| Compound | Space group | Case | Method | Remark | Result | expt. |
|---|---|---|---|---|---|---|
| YCd2 | P6/mmm | - | GGA-PBEsol | - | mean atomic volume 23 Å³/atom | YCd2 (P-3m1): volume = 24.09 Å³/atom (diffraction) |
| CaAlNi₄ | F4̄3m, No. 216 | - | PET-OMat-S (machine-learned potential) | - | Voigt–Reuss–Hill shear modulus 42.81 GPa; isotropic Young's modulus in the Voigt–Reuss–Hill (VRH) scheme 115.0 GPa; elastic stiffness constant C11 168.7 GPa; elastic stiffness constant C12 99.14 GPa; elastic stiffness constant C44 49.19 GPa; Poisson's ratio from the Hill-averaged bulk and shear moduli 0.343 | - |
| Ge₂Sn₄SiC | Amm2, No. 38 | +0.8% [100] uniaxial strain | DFT-LDA | - | mean atomic volume 24 Å³/atom | - |
| Au₃Sn₆BiSb₂ | C2/m, No. 12 | - | r²SCAN | - | mean atomic volume 26 Å³/atom | - |
| B₂Ga₂Al₃As₇ | R3m, No. 160 | - | r²SCAN | - | directionally averaged hole effective mass (harmonic mean) 0.174 mₑ | - |
| ordered Mo₀.₅W₀.₅Ge₂ | Cmmm, No. 65 | P = 9 GPa | PET-OMat-S (machine-learned potential) | without LO-TO splitting | highest optical phonon frequency at Γ 269 cm-1 | - |
| BaGaPO | P3m1, No. 156 | - | GGA-PBEsol | - | mean atomic volume 21 Å³/atom | - |
| In2HfO5 | Cmcm | - | GGA-PBEsol | - | directionally averaged hole effective mass (harmonic mean) 1.484 mₑ; Voigt–Reuss–Hill shear modulus 51.14 GPa; isotropic Young's modulus in the Voigt–Reuss–Hill (VRH) scheme 138.5 GPa; Poisson's ratio from the Hill-averaged bulk and shear moduli 0.354; isotropic aggregate V_P 5.643 km/s | - |
| Sr2OIBr | Ima2 | -0.75% biaxial strain in the (100) plane | GGA-PBEsol | - | strain energy 0.563 meV atom⁻¹; average in-plane stress (tensile positive) -0.429 GPa | - |
| two-layer pseudowollastonite (monocalcium silicate) | C2/c, No. 15 | +1.2% [001] uniaxial strain | PET-MAD-S 1.6+D3(BJ) (machine-learned potential) | - | mean atomic volume 13 Å³/atom | unstrained CaSiO3 (C2/c): volume = 13.27 Å³/atom (diffraction) |
| CsLiGeF₆ | P312, No. 149 | biaxially strained by +3% in the (0001) plane | HSE | without LO-TO splitting | highest optical phonon frequency at Γ 608 cm-1 | - |
| LiBaSF | P4/nmm, No. 129 | - | r²SCAN | - | lowest q = 0 optical phonon frequency ν_opt (minus sign if imaginary) 82.10 cm-1; mean high-frequency relative permittivity 3.593; long-wavelength index of refraction (isotropic average) 1.895; optical birefringence (extraordinary minus ordinary) -0.067 | - |
| ordered Cs₀.₅Rb₀.₅Te | Pmc2₁, No. 26 | biaxially strained by +2% in the (001) plane | HSE | without LO-TO splitting | highest optical phonon frequency at Γ 176 cm-1 | - |
| ordered In₀.₅Ga₀.₅P₀.₂₅As₀.₇₅ | R3m, No. 160 | biaxially strained by +3% in the (101̄0) plane | PET-OMAD-S (machine-learned potential) | - | lowest q = 0 optical phonon frequency ν_opt (minus sign if imaginary) 37.00 cm-1 | - |
| ordered Pb₂CdS₁.₅Se₁.₅ | C2/m, No. 12 | - | mTASK | - | calculated band gap 1.3 eV | - |
| ordered Cd₁.₅Zn₀.₅In | P4/mmm, No. 123 | - | PET-OMat-S (machine-learned potential) | doubtful: it relaxed to a cell whose proportions differ from the given one's by over 8% | formation energy from the elements 0.0 eV/atom | - |
| Sn₂ZrF₈ | C2/m, No. 12 | - | DD-RSH-CAM | - | calculated band gap 6.8 eV | - |
| Cd₆Se₃Te₂S | P31m, No. 157 | - | Stillinger-Weber (force field) | - | transverse wave speed c_T in a polycrystalline solid 2.194 km/s; Debye temperature from elastic wave velocities 236.2 K | - |
| AgZn₂InSe₄ | I4̄2m, No. 121 | using the AgZn₂InS₄ cell parameters | HSE | - | calculated band gap 1.9 eV | - |
| Y₃ZnIn₂Al₃ | P6̄2m, No. 189 | - | SevenNet-l3i5 (machine-learned potential) | - | lowest q = 0 optical phonon frequency ν_opt (minus sign if imaginary) 65.98 cm-1 | - |
| W₂Mo₄RuAg | Pmmm, No. 47 | - | PET-OMAD-S (machine-learned potential) | without LO-TO splitting | highest optical phonon frequency at Γ 244 cm-1 | - |
| Cu2PbGe3As6 | P1 | - | r²SCAN | - | average distance d_avg from Pb to the 4 nearest atoms 2.712 Å | - |
| WS2 | P63mc | on the lattice of SnS2 | optB86b-vdW | - | electronic density of states near the Fermi level (within about 0.2 eV) 0.787 states/eV per atom | - |
| B₂PAs | P4̄m2, No. 115 | P = 16 GPa | r²SCAN | - | calculated E_g^dir 1.396 eV | - |